DFT results

With r2SCAN, we obtain for Ag<sub>6</sub>V<sub>2</sub>O<sub>13</sub>As<sub>2</sub> (C2/c) a ⟨V<sub>Bader</sub>⟩(Ag) of 17.9 Å3, a ⟨V<sub>Bader</sub>⟩(V) of 7.1 Å3, a ⟨V<sub>Bader</sub>⟩(As) of 7.5 Å3 and a ⟨V<sub>Bader</sub>⟩(O) of 12.9 Å3.

With HSE06, we obtain for NpFe<sub>2</sub>K<sub>2</sub>O<sub>6</sub> (Cm) a max. abs. magnetic moment per Fe atom (within atomic spheres) of 3.48 Bohr magnetons, a max. abs. magnetic moment per Np atom (within atomic spheres) of 1.13 Bohr magnetons and a max. abs. magnetic moment per O atom (within atomic spheres) of 0.14 Bohr magnetons.

Calculations on Pu<sub>2</sub>NaF<sub>8</sub> (P-1) with r²SCAN+U yield an avg. Bader charge (Na) of 0.92 e, an avg. Bader charge (Pu) of 2.62 e and an avg. Bader charge (F) of -0.77 e.

Calculations on Au<sub>2</sub>ZrSc<sub>2</sub> (P4/mbm) with r2SCAN yield a ρλ product along the least favorable axis of 23.4 ×10⁻¹⁶ Ω m².

Calculations on Fr2Mg3F8 (C2/m) with r2SCAN yield a bandgap (r2SCAN, SOC not included) of 6.16 eV.

With r²SCAN+SOC, we obtain for Al<sub>2</sub>SbAs (I-42d) a VB split-off energy of 0.48 eV, a valence-band spin splitting Δ<sub>v</sub> of 0.00 meV, a k-linear spin-splitting coefficient of the valence band of 0.06 eV Å and a spin-splitting energy ΔE (CB) of 0.00 meV.

With r²SCAN+rVV10, we obtain for WTa<sub>2</sub>Te<sub>2</sub>Se<sub>4</sub> (P3m1) a density of states at the Fermi level with spin-orbit coupling of 0.40 per eV per atom.

With r²SCAN shifted to the HSE06 gap+SOC, we obtain for InAuI<sub>4</sub> (I-4) a calculated E<sub>onset</sub> − E<sub>g</sub> of 0.04 eV, an E<sub>onset</sub> (direct absorption, α = 10/μm) of 2.80 eV, an α<sub>dir</sub>(589 nm) of 0.00 per μm and an ideal solar conversion efficiency of a 0.5 micron thick PV cell without phonon-assisted absorption of 18.7 %.

As measured, Fe2LuO4 (R-3m) has a net moment of 0.414 μB/atom (a saturated moment, from the magnetisation). Calculations on Fe<sub>2</sub>LuO<sub>4</sub> (C2/m) with r²SCAN+U yield a magnetic moment of 0.0 μB/atom.

Calculations on SnCu<sub>3</sub> (Cmcm) with r2SCAN yield a hyperbolic window width of 0.00 eV and a mean imaginary dielectric constant ε₂ due to interband transitions at wavelengths of 800 to 2500 nm of 21.

Calculations on Ag<sub>4</sub>RbCl<sub>7</sub> (Immm) with r²SCAN+rVV10 yield an absorptive part of the interband relative permittivity at 3 eV of 0.15 and an absorptive part of the interband relative permittivity at 5 eV of 1.1.

With r2SCAN, we obtain for SrCaZn2 (Fm-3m) a lightness in the CIE L*a*b* color space of 82, a CIE a* of -2, a b* of 0.00 and a C* of 2.

Calculations on Sc<sub>6</sub>Te<sub>3</sub>Se<sub>2</sub>S (C2/m) with r2SCAN yield a reflectance (λ = 450 nm) of 26 %, a reflectance (λ = 550 nm) of 28 %, a reflectance (λ = 633 nm) of 41 % and a reflectance (λ = 650 nm) of 44 %.

Calculations on PdCdH<sub>2</sub>F<sub>8</sub> (C2/m) with HSE06 yield a calculated E<sub>g</sub> of 4.1 eV.

With r2SCAN, we obtain for Rh<sub>6</sub>BSb<sub>2</sub> (C2/m) a 5p orbital population per Sb atom (occupied states) of 3.0 and a centroid of the occupied Sb 5p PDOS (E<sub>F</sub> = 0) of -5.15 eV.

Calculations on PuGaRb<sub>2</sub>Br<sub>6</sub> (P2<sub>1</sub>/c) with r²SCAN+U yield an avg. Bader charge (Rb) of 0.87 e, an avg. Bader charge (Ga) of 0.70 e, an avg. Bader charge (Pu) of 1.93 e and an avg. Bader charge (Br) of -0.73 e.

With r2SCAN, we obtain for ZnFe<sub>6</sub>Ge<sub>6</sub> (P6/mmm) a lightness in the CIE L*a*b* color space of 79, a CIE a* of -1, a b* of 2 and a C* of 3.

Calculations on FeSeS (P2<sub>1</sub>/c) with r²SCAN shifted to the HSE06 gap yield a n at 589 nm along the indicatrix axis 52° from the crystallographic c axis of 3.98, a refractive index n<sub>b</sub> at 589 nm of 4.24 and a n (λ = 589 nm, E at 36° to a) of 4.55.

With r2SCAN, we obtain for Pt<sub>4</sub>Y<sub>3</sub>Ba<sub>8</sub>O<sub>18</sub> (Pm-3m) a minimum Pt–O interatomic distance of 2.00 Å, a minimum Y–O interatomic distance of 2.20 Å and a minimum Ba–O interatomic distance of 2.81 Å.

Calculations on PbPF<sub>6</sub>Br (P1) with r²SCAN+SOC yield a valence-band spin splitting Δ<sub>v</sub> of 200 meV and a spin-splitting energy ΔE (CB) of 860 meV.

Calculations on RbFr<sub>4</sub>P<sub>4</sub> (Cm) with HSE06 yield a calculated E<sub>g</sub> of 0.5 eV.

Calculations on TeS2 (Pbcn) with r²SCAN+rVV10 yield an electron effective mass along c of 0.31 m₀, an electron effective mass m<sub>e</sub>* along the b direction of 0.40 m₀ and a m<sub>e</sub>*[100] of 0.59 m₀.

Calculations on Al<sub>3</sub>GaMn<sub>4</sub> (Pmmm) with r2SCAN yield a N(E<sub>F</sub>) of 0.35 per eV per atom.

Calculations on Pd3Zn2Si (Cmmm) with r2SCAN yield a minimum Pd–Si interatomic distance of 2.52 Å and a minimum Pd–Zn interatomic distance of 2.60 Å.